First-principles data

r2SCAN+D3(BJ) run on WSeTe [C2/m], C2/m order with 65% unlike pairs finished: cell volume per atom = 23.2 Å³ per atom
optPBE-vdW run on MnP-type PdSi [Pnma], at 3 GPa finished: cell volume per atom = 15.0 Å³ per atom; vs experiment: PdSi (Pnma) at ambient pressure: volume = 14.51 Å³/atom (diffraction)
HSE run on InSbP2O8 [C2/m] finished: cell volume per atom = 15.4 Å³ per atom
Stillinger-Weber (force field) run on Cd2Hg3Se2TeS2 [Pm], at 1.5 GPa finished: cell volume per atom = 27.1 Å³ per atom
HSE run on scandium zirconium titanium silicide ScZr4TiSi4 [P4/m] finished: cell volume per atom = 18.1 Å³ per atom
r²SCAN run on Ga3Al5P7As [R3m] finished: cell volume per atom = 20.7 Å³ per atom
r²SCAN run on Nb-Ru-In compound Nb3Ru4In [R-3m] finished: cell volume per atom = 15.9 Å³ per atom
mBEEF run on Li2PbGeSe4 [I-42m] (remark: doubtful: it relaxed to a cell whose proportions differ from the given one's by over 8%) finished: cell volume per atom = 24.3 Å³ per atom
PET-OMAD-S (machine-learned potential) run on Cu2SnSiP4 [C2] finished: cell volume per atom = 19.0 Å³ per atom
r²SCAN run on Mg2Hf2Pt4SbAs3 [C2], -0.8% biaxial strain in the (001) plane finished: cell volume per atom = 19.4 Å³ per atom
r2SCAN+D3(BJ) run on C10H8Cl2CuI2N2 [P-1], +0.5% uniaxial strain along [100] finished: cell volume per atom = 13.4 Å³ per atom; vs experiment: unstrained C10H8Cl2CuI2N2 (P-1): volume = 13.66 Å³/atom (120 K, diffraction)
MEAM (force field) run on Mn-Co-Ni compound MnCoNi14 [Amm2], -1.2% uniaxial strain along [010] finished: cell volume per atom = 11.0 Å³ per atom